PET-OMat-S (machine-learned potential) run on FeNi5 (P4/mmm) finished: shear modulus (Hill average) = 88.72 GPa, Young's modulus (Hill average) = 229.3 GPa, elastic constant C11 = 339.3 GPa, elastic constant C12 = 64.18 GPa, elastic constant C13 = 146.3 GPa, elastic constant C33 = 265.6 GPa
DFT-PBEsol run on TiZr2C2 (Immm), (001) plane strained biaxially by +3% finished: volume = 15 Å³ per atom
DFT-PBEsol run on BaO4 (P2/m), lattice fixed to that of SrO4 (remark: doubtful: a missing or small moment may come from starting with too little spin, or none) finished: density of states within about 0.2 eV of the Fermi level = 1.201 states/eV per atom
DFT-r2SCAN run on USiS (P4/nmm) (remark: doubtful) finished: volume = 20 Å³ per atom [experimental value: volume = 19.59 Å³/atom (diffraction)]
DFT-r2SCAN run on SnGe3Si10 (R3m), (0001) plane strained biaxially by -2% finished: volume = 21 Å³ per atom
DFT-r2SCAN run on Co2Pt5Ni3 (C2/m), (001) plane strained biaxially by +1.6% finished: net moment = 0.9 μB per atom
DFT-r2SCAN run on Gd2B3C2 (Cmmm), +1.5% [001] uniaxial strain finished: net moment = 2.1 μB per atom
r2SCAN+SOC run on TeBr (P-1) finished: mean electron mass = 0.34 electron masses
DFT-PBEsol run on Li3PO4 (I-42m) (remark: without LO-TO splitting) finished: top optical phonon = 983 cm⁻¹ [experimental value: Li3PO4 (Pnma): highest zone-centre phonon = 1153 cm⁻¹ (powder, infrared absorption)]
DFT-HSE06 run on Nb2TaVGe2 (Immm) finished: volume = 16 Å³ per atom
r2SCAN-L run on LaCoNb2O7Cl (P4/mmm) finished: density of states within about 0.4 eV of the Fermi level = 0.244 states/eV per atom, spin polarisation near the Fermi level = -93.74 %, largest spin moment on one atom = 2.582 μB [experimental value: ordered moment = 3.5 μB (for Co, neutron powder diffraction)]
PBEsol+SOC run on MnTeS2 (R-3m), (0001) plane strained biaxially by -2% finished: density of states within about 0.2 eV of the Fermi level = 0.654 states/eV per atom, largest spin moment on one atom = 2.027 μB, largest orbital moment on one atom, in size = 0.015 μB
r2SCAN+rVV10 run on CBr2Se4 (Pna2_1) finished: energy of formation = 0.0 eV per atom
HSE06+D3(BJ) run on C16H14IN3S2 (P1), P = 6 GPa finished: calculated smallest direct gap = 3.330 eV
SOGGA run on Sr2FeZnO6 (Fm-3m) finished: density of states within about 0.2 eV of the Fermi level = 0.448 states/eV per atom, spin polarisation near the Fermi level = -81.59 %, largest spin moment on one atom = 2.283 μB
DFT-r2SCAN run on Pb2SrCaSe4 (P2/m) finished: mean electron mass = 0.24 electron masses
DFT-r2SCAN run on La2NP (P4/nmm) finished: volume = 24 Å³ per atom
MACE-MPA-0 (machine-learned potential) run on KFeAlH6 (P312) finished: lowest optical phonon at the zone centre (negative if imaginary) = 88.40 cm⁻¹
mBJ run on SnGe2SiO8 (Cmmm), +1.6% [010] uniaxial strain finished: calculated band gap = 3.5 eV
SevenNet-l3i5 (machine-learned potential) run on MnCoPtAl (F-43m), (110) plane strained biaxially by -1% finished: volume = 13 Å³ per atom
DFT-r2SCAN run on Mg2InSbO6 (R3), +2% [0001] uniaxial strain finished: onset of strong absorption (10 per μm) = 4.077 eV, reflectance at 589 nm = 10.43 %, refractive index at 589 nm = 1.954, extinction coefficient at 589 nm = 0.000, refractive index at 193 nm = 2.024, extinction coefficient at 193 nm = 0.564
r2SCAN+SOC run on C18H4Br4N4S4 (P-1), at 2 GPa finished: hole mass (harmonic mean over directions) = 1.249 m_e
rVV10 run on CoSnBi (R-3m) finished: density of states within about 0.2 eV of the Fermi level = 0.730 states/eV per atom, shear modulus (Hill average) = 22.66 GPa, Young's modulus (Hill average) = 60.50 GPa, elastic constant C11 = 108.0 GPa, elastic constant C12 = 56.90 GPa, elastic constant C13 = 50.19 GPa
PET-OMat-S (machine-learned potential) run on In2AlSe4 (P-42_1m) finished: energy of formation = -0.6 eV per atom